DFT results

Within r2SCAN, RuNi5Cu2 [P-6m2] (at 10 GPa) (remark: doubtful) is found to have a maximum first-shell Ni–neighbour separation r_max of 2.490 Å.
ZnAl2O4 spinel [Fd-3m, No. 227] (+4.5% shear strain between [001] and [110]) was studied in MN12-SX, where its computed direct gap Eg,dir equals 5.771 eV.
Within TM, hcp Co (-0.8% uniaxial strain along [1-100]) is found to have a magnetization M of 1.61 Bohr magnetons per atom. In the lab, unstrained Co (P63/mmc) shows a saturation moment per atom of 1.751 μB.
rhombohedral LaOF was studied in QSGW, where its computed direct gap Eg,dir equals 7.456 eV.
Within PBEsol, Al2 Ge1 O6 Zn1 [P4/mmm, No. 123] is found to have a DOS within ~0.2 eV of EF of 0.200 states/eV per atom.
Within PBEsol, Ni7PtSn8 [P-3m1] is found to have a cell volume per atom of 17.2 Å³/atom.
Na1 Nb1 O3 [P4mm, No. 99] (+1.8% shear strain between [001] and [110]) was studied in LDA, where its strain-induced change in total energy equals 0.465 meV per atom and its shear stress component equals 0.806 GPa.
LaYRh2In4 [C2/m] (at 1.5 GPa) was studied in PBEsol, where its cell volume per atom equals 21.4 Å³/atom.
Within LDA, Mo3 Ti1 [Fm-3m, No. 225] (at 5 GPa) is found to have a cell volume per atom of 14.6 Å³/atom.
Within PBEsol, Pb5 Se6 Zn1 [C2/m, No. 12] (+3% uniaxial strain along [001], other dimensions held) is found to have a strain-induced change in total energy of 5.275 meV per atom and a tension-positive uniaxial stress of 2.119 GPa.
Within PBEsol, ordered Cd0.75Hg0.25S [Amm2, No. 38] (+0.75% biaxial strain in the (010) plane) is found to have a cell volume per atom of 26.4 Å³/atom.
Co4 Cu3 Ni1 [R-3m, No. 166] was studied in PBEsol, where its magnetization M equals 0.90 Bohr magnetons per atom.
Within optPBE-vdW, RuCo2AlC [P4/mmm] is found to have a cell volume per atom of 11.3 Å³/atom.
Within PBEsol, Fe1 Hg1 O1 [C2/m, No. 12] (no spin) is found to have a cell volume per atom of 16.1 Å³/atom.
Within HSE06, Ge1 Hf3 N2 [P63/mmc, No. 194] is found to have a computed band gap Eg of 0.00 eV.
Ag1 Al1 Cd2 Se4 [Cm, No. 8] (+3% uniaxial strain along [100]) was studied in MN12-SX, where its computed band gap Eg equals 1.14 eV.
Bi1 In3 Te2 [I4/mmm, No. 139] was studied in LAK, where its cell volume per atom equals 33.2 Å³/atom.
Ir3 Mn1 Pt1 [R3m, No. 160] (at 2.5 GPa) was studied in v2-sregTM, where its DOS within ~0.2 eV of EF equals 1.071 states/eV per atom, its spin polarization near EF equals -1.46 % and its largest local magnetic moment (spin contribution) equals 1.620 μ_B.
N1 Si3 [Cmmm, No. 65] was studied in HSEsol, where its computed band gap Eg equals 0.00 eV.
CaMgAuSi2 [I-4m2] was studied in r2SCAN, where its cell volume per atom equals 19.3 Å³/atom.
Within MACE-MPA-0 (machine-learned potential), As1 Ba1 O6 Rh1 [P-31c, No. 163] is found to have a wavenumber of the lowest-lying optical phonon at the Brillouin zone centre (negative if imaginary) of 54.66 1/cm.
Within r2SCANh, Hf2SnS2Se4 [P3m1] is found to have a computed band gap Eg of 1.17 eV.
Within LDA+U, O5 P1 Rb1 Ti1 [Pna21, No. 33] is found to have a computed direct gap Eg,dir of 3.630 eV. When it is measured, the optical gap is 3.22 eV (along c, polarized transmission).
Within HSE06, O2 Pb2 Se2 Zr1 [I4/mmm, No. 139] is found to have a computed band gap Eg of 1.76 eV.
Within PBEsol, Cl6 Mg1 Mn1 [P312, No. 149] is found to have a crystal density of 2.959 g/cm^3, an avg. NN distance rNN of 2.292 Å, a unit-cell edge length a of 5.882 Å, a c of 5.467 Å and a ⟨d⟩ from the Cl site to its 2 NNs of 2.390 Å.
Within vdW-DF3-opt2, hexagonal perovskite BaNiO3 (+2% biaxial strain in the (11-20) plane) is found to have a cell volume per atom of 13.6 Å³/atom. Experiment gives unstrained BaNiO3 (P63/mmc) a volume of 13.20 Å³/atom (diffraction).
Within HSE06, CaIrO3 [P6322] is found to have a cell volume per atom of 13.5 Å³/atom. When CaIrO3 (Cmcm) is measured, the volume is 11.34 Å³/atom (diffraction).
C3H6Cl6Si3 [P-1, No. 2] (at 0.5 GPa) was studied in HSE06+D3(BJ) (remark: doubtful), where its conduction-band effective mass equals 2.41 m_e.
TaSn3S8 [P-3m1] (-1.5% biaxial strain in the (0001) plane) was studied in HSE06+D3(BJ), where its computed band gap Eg equals 0.00 eV.
Al1 Cr8 [I4/mmm, No. 139] was studied in PET-OMat-S (machine-learned potential), where its cell volume per atom equals 11.8 Å³/atom.
Within HSE06, F6 Fe1 Rb1 [R-3m, No. 166] is found to have a cell volume per atom of 16.1 Å³/atom.
Mg4Ce2PtCu [Amm2] (+3.38% shear strain between [100] and [010]) was studied in PBEsol+SOC, where its DOS within ~0.2 eV of EF equals 2.453 states/eV per atom, its largest local magnetic moment (spin contribution) equals 0.661 μ_B and its magnitude of the largest atomic orbital magnetic moment equals 0.802 μ_B.